Simulation summary

Ni$_3$AgCuIn (P-6m2), at 10 GPa | PET-OMat-S (machine-learned potential) | atomic volume: 13.0 Å³ per atom
CoAg (R-3m), at 12 GPa | MACE-MPA-0 (machine-learned potential) | atomic volume: 13.6 Å³ per atom
SrTmCrO$_4$ (P2$_1$/c) | PBE+U | atomic volume: 13.1 Å³ per atom
antimony (Pm-3m), at 0.5 GPa | r2SCAN meta-GGA | atomic volume: 29.2 Å³ per atom [lab value: Sb (Pm-3m) at ambient pressure: volume 31.55 Å³/atom (diffraction)]
RbFe2S3 (Cmcm), +1.6% uniaxial strain along [100] | DFT (PBE) | atomic volume: 23.0 Å³ per atom [lab value: unstrained RbFe2S3 (Cmcm): volume 23.52 Å³/atom (diffraction)]
ordered MoSe$_{0.5}$Te$_{1.5}$ (P3m1), -1% uniaxial strain parallel to [0001] | DFT-LDA | atomic volume: 22.4 Å³ per atom
Ga2Al2AsSb3 (Pm) | MACE-MPA-0 (machine-learned potential) | atomic volume: 28.3 Å³ per atom
TaMn$_3$Zn$_4$ (Cmmm), (100) biaxial strain, ε = +0.75% | PET-OMat-S (machine-learned potential) | atomic volume: 14.2 Å³ per atom
Li$_7$NbAs$_4$ (C2/c) | DFT (PBEsol) | atomic volume: 18.4 Å³ per atom
B20 nickel monosilicide (P2$_1$3) | DFT (PBE) | atomic volume: 11.5 Å³ per atom [lab value: NiSi (Pnma): volume 12.15 Å³/atom (diffraction)]
lanthanum silver oxysulfide (P3m1) | DFT (PBEsol) | atomic volume: 21.4 Å³ per atom [lab value: LaAgOS (P4/nmm): volume 18.53 Å³/atom (diffraction)]
BaTaS$_3$ (P6$_3$/mmc) | PET-OMAD-S (machine-learned potential) | atomic volume: 22.6 Å³ per atom [lab value: volume 23.31 Å³/atom (diffraction)]
LiPSe$_2$ (Cc), (100) biaxial strain, ε = +1.6% | DFT (PBE) | atomic volume: 22.6 Å³ per atom
MnCoF$_4$ (Cmmm), +0.8% uniaxial strain parallel to [100] | DFT (PBEsol) | atomic volume: 12.1 Å³ per atom
Y$_2$CaSe$_4$ (Fd-3m) | PET-OMAD-S (machine-learned potential) | atomic volume: 29.7 Å³ per atom
SnAl$_2$ (Immm), at 4 GPa | PET-OMAD-S (machine-learned potential) | atomic volume: 18.8 Å³ per atom